Simulation summary

At the HSE06 level, TiFe5 [F-43m] (remark: doubtful: it includes the strain energy of another functional's geometry) shows a formation energy of -0.09 eV/atom.
According to HSE06+D3(BJ), C$_{3}$H$_{6}$N$_{10}$Se$_{3}$ [P1] (pressure: 2 GPa) has a calculated smallest direct gap of 1.000 eV.
At the PBEsol level, ordered Cd$_{0.5}$Zn$_{0.5}$S [P3m1] shows a hole mass (harmonic mean over directions) of 0.418 m_e.
At the mTASK level, GeTeF$_{6}$ [R$\bar{3}$] shows an electron effective mass of 0.35 m_e.
At the SevenNet-l3i5 (machine-learned potential) level, A15 tungsten (-2% [111] uniaxial strain) shows a volume of 16.4 Å³/atom. In the lab, unstrained W (Pm-3n) shows a volume of 16.42 Å³/atom (diffraction).
At the PBEsol level, Ga$_{2}$Ni$_{2}$PtIrTi$_{2}$ [P$\bar{4}$m2] (fixed Ti$_{2}$IrPtNi$_{2}$Al$_{2}$ cell) shows a calculated band gap of 0.00 eV.
At the HSE06+BSE level, monoclinic benzene (C6H6) [P21/c] (+1.5% biaxial strain in the (001) plane) shows a binding energy of the lowest direct exciton of 2.216 eV and a refractive index at 589 nm with excitons of 1.875.
According to LMBJ, CaN$_{6}$ [Fddd] (ε$_{biax}$ = -3.6% in the (100) plane) (remark: doubtful) has a hole mass (harmonic mean over directions) of 3.506 m_e.
At the r²SCAN+rVV10 level, Al$_{8}$Ag$_{2}$Ni$_{2}$W$_{3}$Ru [Fmmm] shows a volume of 14.2 Å³/atom.
According to HSE06, Zr$_{2}$Ge [P4/nmm] (remark: doubtful: it includes the strain energy of another functional's geometry) has a formation energy of -0.74 eV/atom.
At the r²SCAN level, Pt$_{3}$Mn [P6$_{3}$/mmc] (fixed MnFe$_{3}$ cell) shows an elastic constant C33 of 653.9 GPa, an elastic constant C44 of 89.48 GPa, a Poisson's ratio (Hill average) of 0.371, a longitudinal speed of sound in a polycrystal of 5.359 km/s, a transverse speed of sound in a polycrystal of 2.430 km/s and an elastic Debye temperature of 346.8 K.
At the MACE-MPA-0 (machine-learned potential) level, MnCo2Zn3 [Cmmm] (remark: without LO-TO splitting) shows a highest zone-center phonon of 260 cm-1.
At the PBEsol level, ordered Sn$_{0.5}$Ge$_{0.2}$Si$_{0.3}$ [Imm2] shows a density of states within about 0.2 eV of the Fermi level of 0.122 states/eV per atom.
At the PET-OMat-S (machine-learned potential) level, SnNi$_{2}$Rh [P4/mmm] shows an elastic constant C44 of 89.84 GPa, a Poisson's ratio (Hill average) of 0.326, a longitudinal speed of sound in a polycrystal of 5.103 km/s, a transverse speed of sound in a polycrystal of 2.592 km/s and an elastic Debye temperature of 359.9 K.
According to HSE06, CGe$_{13}$Si$_{2}$ [P3m1] (ε$_{biax}$ = +1% in the (0001) plane) has a density of states within about 0.4 eV of the Fermi level of 0.040 states/eV per atom.
At the PBE0 level, InGaSTe [Ima2] (at 4.5 GPa) shows a volume of 24.1 Å³/atom.